Calculated properties

* Ga$_3$IrLa [I4mm]: AM05 V/N 19.4 A^3/atom
* CdScNaCl$_6$ [P3]: PBEsol total (electronic + ionic) dielectric constant 20.8
* Si3GeO8 [R-3]: HSE06 theoretical minimum direct energy gap 4.919 eV
* ScCsSeTe [R3m], on the lattice of CsYSeTe: r2SCAN mean nearest-neighbour (NN) spacing 3.134 Å, avg. NN distance at the Sc site (6 neighbors) 2.940 Å
* BeSr$_2$N$_2$ [I4/mmm]: PBEsol (remark: without LO-TO splitting) top zone-centre optical mode 1189 cm-1
* Pt$_2$TaSSe$_5$ [P3m1], -0.8% biaxial strain in the (0001) plane: LDA density of states N(E) averaged over approximately E$_F$ ± 0.2 eV 0.266 states/eV per atom
* Al$_6$P$_2$As$_3$Sb [Pmm2]: mTASK hole conductivity effective mass (directional harmonic mean) 0.339 m0
* CuLaSb$_2$ [P4/nmm]: r2SCAN density ρ 7.362 g/cm3, mean nearest-neighbour (NN) spacing 2.921 Å, cell length a 4.360 Å, c-axis lattice parameter 10.59 Å, avg. NN distance at the Cu site (4 neighbors) 2.660 Å; vs experimental value: a = 4.367, c = 10.373 Å (295 K, powder XRD with Si standard)
* Cu$_2$PdZr$_2$ [I4/mmm]: PBEsol elastic tensor component C$_{33}$ 182.0 GPa, elastic tensor component C$_{44}$ 59.18 GPa, VRH Poisson's ratio 0.409
* Pt$_5$Mg [Cmmm], -0.75% uniaxial strain along [100]: PET-OMAD-S (machine-learned potential) (remark: without LO-TO splitting) top zone-centre optical mode 295 cm-1
* CdZn5S6 [Pmm2]: r2SCAN lowest optical phonon frequency at Γ (imaginary shown as negative) 49.21 cm-1, average lattice thermal conductivity at 300 K 14.23 W/m·K, directionally averaged lattice thermal conductivity at 300 K without isotope scattering 15.06 W/m·K
* CdLiKO$_2$ [P3m1]: r2SCAN hole conductivity effective mass (directional harmonic mean) 1.079 m0
* GaTlSSe [C2/m]: r²SCAN+rVV10 density ρ 6.499 g/cm3, mean nearest-neighbour (NN) spacing 2.528 Å, cell length a 10.73 Å, b lattice parameter 3.901 Å, c-axis lattice parameter 9.972 Å, β (conventional cell) 109.5 degrees
* InAgAu$_4$ [C2/m], +0.8% uniaxial strain along [001]: PET-OMAD-S (machine-learned potential) elastic strain energy 0.229 meV atom⁻¹, uniaxial stress σ (positive in tension) 0.497 GPa
* BaNb2O6 [Pbam]: r2SCAN (remark: doubtful) hole conductivity effective mass (directional harmonic mean) 1.882 m0
* Nb$_2$GeC MAX phase: LAK density of states N(E) averaged over approximately E$_F$ ± 0.2 eV 0.326 states/eV per atom
* B8 MgTe: QSGW theoretical minimum direct energy gap 3.433 eV; vs experimental value: MgTe (F-43m): band gap 3.5 eV (quoted in the Experimental column of Table 1)
* Ti3Ru [Immm]: PBEsol E$_{form}$ -0.41 eV per atom
* LaLi$_2$AgP$_2$ [P$\bar{3}$m1], +3% uniaxial strain along [0001]: HSE06 (remark: doubtful: the k-points may have missed a band edge, or a crossing of bands) theoretical energy gap 0.80 eV
* IrV$_3$Zr$_2$ [R$\bar{3}$m]: MACE-MPA-0 (machine-learned potential) V/N 16.6 A^3/atom
* Al$_4$YSr [F$\bar{4}$3m]: PET-OMAD-S (machine-learned potential) V/N 21.2 A^3/atom
* Ir$_3$Cr [Pm$\bar{3}$m], +0.75% biaxial strain in the (110) plane: v2-sregTM magnetization M 0.33 μB/atom
* ScSeF [P6$_3$/mmc]: RPA@r²SCAN E$_{form}$ -2.68 eV per atom
* ordered MoSn$_{1.5}$Ge$_{0.5}$ [Fmm2]: PET-OMat-S (machine-learned potential) E$_{form}$ 0.04 eV per atom
* Ba3Mg2As4 [C2/m], at 6 GPa: r²SCAN0 theoretical energy gap 0.35 eV
* Sc4La [I4/m]: r2SCAN V/N 27.1 A^3/atom
* ordered Ba$_{0.5}$Sr$_{0.5}$Ga$_2$O$_4$ [F$\bar{4}$3m]: PBEsol compression modulus 140 GPa
* Ir7Sn [Fm-3m]: r2SCAN E$_{form}$ 0.02 eV per atom
* Hg$_3$ZnMg$_2$Se$_3$Te$_3$ [Cm]: HSE06 density ρ 6.092 g/cm3, mean nearest-neighbour (NN) spacing 2.650 Å, cell length a 7.645 Å, b lattice parameter 13.25 Å, c-axis lattice parameter 7.628 Å, β (conventional cell) 109.5 degrees
* Y3GaN [Pm-3m]: r²SCAN+rVV10 V/N 21.1 A^3/atom
* ordered Ta$_{0.75}$Nb$_{0.25}$Cr$_2$ [P$\bar{4}$m2]: r²SCAN+rVV10 density of states N(E) averaged over approximately E$_F$ ± 0.4 eV 0.979 states/eV per atom
* V2Sn [I4/mmm], at 6 GPa: r²SCAN-L density of states N(E) averaged over approximately E$_F$ ± 0.2 eV 0.664 states/eV per atom, avg. Fermi velocity v$_F$ 3.211 10⁵ m/s